Computed values

Calculations on the (110) surface of SnSiO4 in C2221 (15.3 Å film) with PBE (remark: doubtful: it includes the strain energy of another functional's geometry) yield a surface energy γ of 0.56 J/m2.
With PBEsol, we obtain for ScInO3 in R3c, No. 161 an a-axis length of 5.402 angstrom, a cell length c of 14.42 angstrom, a ρ_calc of 5.682 g/cm3, an average nearest-neighbor distance of 2.071 angstrom and a shortest nearest-neighbor distance of 2.057 angstrom.
With CHGNet 0.3.0 (machine-learned potential), we obtain for the (010) surface of HfWO4 in Cmmm (7.0 Å film) a surface energy γ of 0.63 J/m2.
Measurements on TiPt3 (Pm-3m) find a volume of 14.80 Å³/atom (diffraction). Calculations on L12 TiPt3 in Pm-3m, No. 221 with PBEsol yield a volume of 14.8 Å^3/atom.
Calculations on ordered CdS0.5Te0.5 in P3m1, No. 156 with PBEsol yield a volume of 29.4 Å^3/atom.
With EAM (force field), we obtain for Ag2CuAl in I-4m2, No. 119 an incompressibility of 123 GPa.
With PBE, we obtain for TiMo5 in P2/m, No. 10 (remark: doubtful: it includes the strain energy of another functional's geometry) an E_f of -0.08 eV per atom.
Calculations on C54 titanium digermanide with rVV10 yield an electronic density of states near the Fermi level (within about 0.4 eV) of 0.391 states/eV per atom.
With PBE, we obtain for the (010) surface of CoNiB2 in Pmc21, No. 26 (7.8 Å thin film) an electronic density of states near the Fermi level (within about 0.2 eV) of 0.593 states/eV per atom.
With RPBE, we obtain for the (111) surface of fluorite-type iron disilicide (15.6 Å thin film) a net magnetization of 0.00 μB/atom.
With PBEsol, we obtain for substitutional N on the O site (N_O) (next to 2 Nb) in Ba2RuNbO6 in P4/mmm, No. 123 (16.7% N-doped) an electronic density of states near the Fermi level (within about 0.4 eV) of 0.416 states/eV per atom and a spin polarization near the Fermi level of -0.80 %.
With PBE+D3, we obtain for a neutral vacancy on the In sublattice (V_In) (site 2 of 4) in ordered In0.8Al0.2As in Cm, No. 8 (30-atom supercell) (remark: doubtful: the moment doesn't fit the electron count, so bands are partly filled on this k-mesh) a total magnetization of the cell of 0.568 μB and a largest atomic spin magnetic moment of 0.181 μB.
Calculations on epsilon-FeSi-type nickel monosilicide with PBEsol yield an electronic density of states near the Fermi level (within about 0.4 eV) of 0.360 states/eV per atom.
With PBEsol, we obtain for ScAl3O6 in Cm, No. 8 a mean nearest-neighbour (NN) distance of aluminum for a coordination number of 4 of 1.881 angstrom.
With LDA, we obtain for a two-dimensional structure of GeSb2SeTe3 (remark: doubtful) an ionization energy of 4.63 eV.
Calculations on the (11-20) surface of GeSi2C2Sn in P3m1 (7.0 Å film) with PET-MAD-S 1.6 (machine-learned potential) yield a surface energy γ of 1.16 J/m2.